When Cu2ZnGeSe4 (I-42m) is measured, the volume is 21.73 Å³/atom (diffraction). Calculations on Cu2ZnGeSe4 [I-4] with PBE0 yield a volume of 22 Å³/atom. Calculations on skutterudite IrAs3 with SCAN yield an elastic stiffness c33 of 295 GPa, an elastic stiffness c44 of 94.2 GPa and an elastic stiffness c66 of 94.2 GPa.